Simulation summary

As₃MoTaW (Amm2)
functional: DFT (LDA)
average DOS within approximately ±0.2 eV of the Fermi level: 0.517 states/eV per atom

GeMg₂N₄Sn (Pc)
functional: DFT-PBE
volume per atom: 13.2 Å³ per atom

GaAl2PAs2 (P3m1), +2% biaxial strain in the (0001) plane
functional: PBEsol+D3
theoretical band gap Eg: 1.06 eV

BaHfO₆SrZr (Pmmm)
functional: DFT (LDA)
volume per atom: 13.9 Å³ per atom

Ag₄CuNiSn₂ (Pm)
functional: PET-OMat-S (machine-learned potential)
Hill shear modulus: 22.18 GPa
E_Hill: 61.05 GPa

Br₂CdHNa (Pmmm)
functional: MACE-MPA-0 (machine-learned potential)
formation energy from the elements: -0.90 eV atom⁻¹

GaSe, sheet, +1.6% biaxial strain in its plane
functional: DFT-PBE
lowest Γ-point phonon frequency excluding acoustic modes (imaginary reported as negative): 58.15 cm⁻¹

KLaTi2O6 (P4/mmm)
functional: DFT-PBE
effective mass of electrons: 0.57 m_0

CaP₂Zn₂ (P3̄m1)
functional: PET-MAD-S 1.6 (machine-learned potential)
volume per atom: 19.0 Å³ per atom
measured: volume = 19.31 Å³/atom (diffraction)

AlAs₂B (R3m)
functional: DFT-PBEsol
volume per atom: 18.2 Å³ per atom

GeSi2C2Sn (Imm2), +1% uniaxial strain along [010]
functional: DFT-PBEsol
average DOS within approximately ±0.2 eV of the Fermi level: 0.265 states/eV per atom
elastic strain energy: 0.614 meV/atom
axial stress under uniaxial loading (tensile positive): 1.190 GPa

AlIn₃N₂P₂ (P3m1), keeping the Ga₃AlN₂P₂ lattice
functional: DFT-PBEsol
average DOS within approximately ±0.2 eV of the Fermi level: 0.118 states/eV per atom

AgCl₆CsInRb (F4̄3m)
functional: DFT-PBEsol
lattice parameter a: 10.34 angstrom
density ρ: 3.932 g/cc
mean nearest-neighbor separation: 2.762 angstrom

AlGaIn₂O₆ (Imm2)
functional: DFT-PBEsol
density ρ: 4.450 g/cc
mean nearest-neighbor separation: 1.857 angstrom
lattice parameter a: 5.726 angstrom
b: 6.298 angstrom
c-axis length: 8.740 angstrom
d_avg (O site to first-shell neighbours): 1.964 angstrom

CrMg₂MoO₈ (Amm2), -0.75% uniaxial deformation along [100]
functional: PET-OMat-S (machine-learned potential)
volume per atom: 13.1 Å³ per atom

TiTaC2 (R-3m), on the lattice of VTaC2
functional: DFT-PBEsol
mean nearest-neighbor separation: 2.143 angstrom
average Ti-site bond length (6 nearest neighbors): 2.134 angstrom

MoN₂V (P4/mmm), at p = 6 GPa
functional: DFT-PBEsol
average DOS within approximately ±0.2 eV of the Fermi level: 0.783 states/eV per atom
spin polarisation of the electronic states near the Fermi level: 14.29 %

CoNi2Si6 (P-3m1), +0.5% biaxial strain in the (0001) plane
functional: GFN1-xTB (tight binding)
elastic strain energy: 0.509 meV/atom
avg. in-plane stress (+ = tension): 0.939 GPa

KLiNb₂O₆ (R32), at p = 4 GPa
functional: DFT (LDA)
hole conductivity effective mass (directional harmonic mean): 1.877 m_0

GeMgN₂ (P2₁/c)
functional: revTPSS
volume per atom: 12.3 Å³ per atom

Cr₂F₆KTl (Fm3̄m), +1% (001) biaxial strain
functional: DFT (LDA)
magnetic moment: 0.80 μB/atom

Cu₃O₈Sn₅ (P4mm), -2.25% (001) biaxial strain
functional: rev-vdW-DF2
average DOS within approximately ±0.4 eV of the Fermi level: 0.242 states/eV per atom
elastic strain energy: 11.16 meV/atom
avg. in-plane stress (+ = tension): -4.748 GPa

B2 CuTi, relaxed from P4/mmm
functional: DFT-PBEsol
average DOS within approximately ±0.2 eV of the Fermi level: 1.917 states/eV per atom
mean magnitude of the group velocity on the Fermi surface: 1.922 10⁵ m/s

Pb4PtO6 (R-3c)
functional: DFT-PBE
volume per atom: 17.1 Å³ per atom